First-principles data

According to DFT-HSE06, the (11-20) surface of CdTiTeO6 in P312 (5.2 Å film) has a calculated minimum vertical band gap of 3.685 eV.
According to DFT-HSE06, a neutral Y vacancy (VY) (site 1 of 2) in Y6As5S in C2/m (36-atom cell) has a density of electronic states g(E) within roughly 0.4 eV on either side of the Fermi level of 0.081 states/eV per atom.
According to DFT-r2SCAN, the (010) surface plane of LiMgInO3 in Imm2 (4.3 Å film) has a surface energy of 1.03 J/m^2.
According to DFT-HSE06, a neutral Sr vacancy (VSr) in Sr2FeNbO6 in P2_1/c (40-atom cell) (remark: not the ground state; doubtful) has a calculated largest energy gap near the Fermi level of 1.595 eV, a total magnetic moment per cell of 18 μ_B and a largest single-site spin moment (m_max) of 4.003 μ_B. As measured, undoped Sr2FeNbO6 (cubic double perovskite, Fm-3m) has a band gap of 2.06 eV.
At the DFT-HSE06 level, the (010) surface plane of GaAl2N3 in Cc (4.7 Å film) shows a calculated band-gap energy of 2.72 eV. Experimentally, GaAl2N3 (alloy, P63mc) has a band gap of 4.87 eV (film, optical transmittance and reflectance).
At the DFT-PBEsol level, TiRhCu2 in I4/mmm shows a density of electronic states g(E) within roughly 0.2 eV on either side of the Fermi level of 0.415 states/eV per atom and an average band velocity magnitude at EF of 3.898 10⁵ m/s.
According to BEEF-vdW, Ti3Fe5RuSi3 in Imm2 has a mean atomic volume of 11.9 Å^3/atom.
At the DFT-r2SCAN level, K2TeI2Br2 in Fmmm shows a transverse elastic wave velocity in the polycrystal of 1.192 km s⁻¹ and a Debye temperature from elastic wave velocities of 116.3 K.
At the DFT-r2SCAN level, Sc3BSn in Pm-3m shows a calculated E_LUMO − E_HOMO of 0.000 eV.
At the DFT-HSE06 level, rubidium replacing potassium in Cs2KRhF6 in Fm-3m (1 in 4) shows a calculated largest energy gap near the Fermi level of 4.548 eV and a calculated E_LUMO − E_HOMO of 4.548 eV.
According to DFT-HSE06, a neutral S vacancy (VS) (next to 1 Cu, 2 In and 1 Sn) in AgCuIn2Sn2S8 in Imm2 (28-atom cell) has a calculated largest energy gap near the Fermi level of 0.219 eV and a calculated E_LUMO − E_HOMO of 0.219 eV.
At the DFT-HSE06 level, a neutral In-on-Ag antisite defect (InAg) in Ag2InNiF8 in P2/m (24-atom cell) shows a total magnetic moment per cell of 4 μ_B and a largest single-site spin moment (m_max) of 1.812 μ_B.